Calculated properties

Formula & Symmetry & Theory & V/N [Å³ per atom] & expt. \\
\hline
Ti$_2$RhGa$_3$ & P6$_3$/mmc & r2SCAN & 15.3 & - \\
MgRhCuIn & Pmmm & r2SCAN & 15.7 & - \\
NiCu$_4$Zn$_3$ & Immm & r2SCAN & 11.9 & - \\
La$_6$In$_5$Bi & Immm & r2SCAN & 31.0 & - \\
SrPd$_5$P$_2$ & Immm & r2SCAN & 17.1 & - \\
Li$_5$Au$_6$Sn & Immm & r2SCAN & 15.8 & - \\
CrCl$_3$·6H$_2$O & C2/c & r2SCAN+U+rVV10 & 10.3 & CrH12Cl3O6 (R-3c): volume 11.10 Å³/atom (diffraction) \\
CaNb$_4$Se$_8$ & C2/m & r2SCAN & 24.4 & - \\
Rb2(HTe)(SeH) & Pm & r2SCAN+rVV10 & 31.0 & - \\
C$_{12}$H$_{17}$NO$_3$S & P$\bar{1}$ & r2SCAN+rVV10 & 8.8 & - \\
Ca$_6$Mg$_{23}$ & Fm$\bar{3}$m & r2SCAN & 26.6 & - \\
triclinic C12H20AuN3Se & P-1 & r2SCAN+rVV10 & 9.5 & - \\
BaAu$_3$Sn$_4$ & P4/mmm & r2SCAN & 25.8 & - \\
Ca$_3$IrAg & Fmmm & r2SCAN & 25.5 & - \\
Ce$_8$C$_4$O$_3$ & C2/m & r2SCAN & 18.0 & - \\
Hf$_8$Rh$_2$O & C2/m & r2SCAN & 18.8 & - \\
Y$_2$MgNi & P4/mmm & r2SCAN & 23.5 & - \\
VFe2Pt9 & P4/mmm & r2SCAN & 14.7 & - \\
Ca2Ir2P & C2/c & r2SCAN & 19.8 & - \\
YRuSb$_2$ & P4/nmm & r2SCAN & 23.0 & - \\
Rb$_2$NaMgBr$_5$ & Cmc2$_1$ & r2SCAN+rVV10 & 32.1 & - \\
Sc$_4$Ru$_3$Si & P4/mmm & r2SCAN & 16.6 & - \\
La$_2$NiRh$_3$Sn$_4$ & P$\bar{4}$m2 & r2SCAN & 21.6 & - \\
C13H15BrNO5Re & P-1 & r2SCAN+rVV10 & 10.5 & - \\